Calculated properties

Compound  Theory  Average volume per atom [Å³/atom]  expt.
Cu3Au-type MnPt3  SevenNet-l3i5 (machine-learned potential)  15.2  volume 14.83 Å³/atom (diffraction)